DFT results

SnRh<sub>2</sub> (Pnma), +1% uniaxial strain along [010]
functional: r²SCAN
lattice parameter along the a axis: 5.534 Å
unit cell dimension b: 4.270 Å
lattice constant c: 8.030 Å
calculated density: 11.36 g/cm3
mean nearest-neighbour (NN) spacing: 2.661 Å
shortest Sn nearest-neighbour distance: 2.646 Å
experiment: SnRh2 (Pnma): a = 5.52, b = 4.221, c = 8.209 Å (diffraction, on the paper's own axes)

BiPSeTe<sub>2</sub> (R3m)
functional: PBE+D3(BJ)
single-crystal elastic constant C44: 37.00 GPa

HfGeO<sub>4</sub> (Cmmm)
functional: PBE
electron band mass: 0.33 mₑ

LuTlO<sub>2</sub> (R-3m)
functional: PBE
theoretical band gap E<sub>g</sub>: 1.09 eV

ordered Ta<sub>0.5</sub>Nb<sub>0.5</sub>O<sub>2</sub> (P2<sub>1</sub>/c)
functional: SevenNet-l3i5 (machine-learned potential)
formation energy per atom: -2.51 eV/atom

NbV<sub>2</sub>TiO<sub>8</sub> (Pm), +6.75% shear strain between [010] and [100]
functional: PBE
remark: doubtful: the cells may differ in a second way, such as a distortion that only some of them made, so their differences needn't come from the stated change
shortest Ti nearest-neighbour distance: 1.878 Å
largest Ti–ligand distance in the first coordination shell: 1.977 Å

PtMn<sub>3</sub>O (P-4m2)
functional: MACE-MPA-0 (machine-learned potential)
remark: doubtful
average volume per atom: 15.3 Å3/atom

ScCdRbN<sub>2</sub> (P-4m2)
functional: PBE
electron band mass: 0.25 mₑ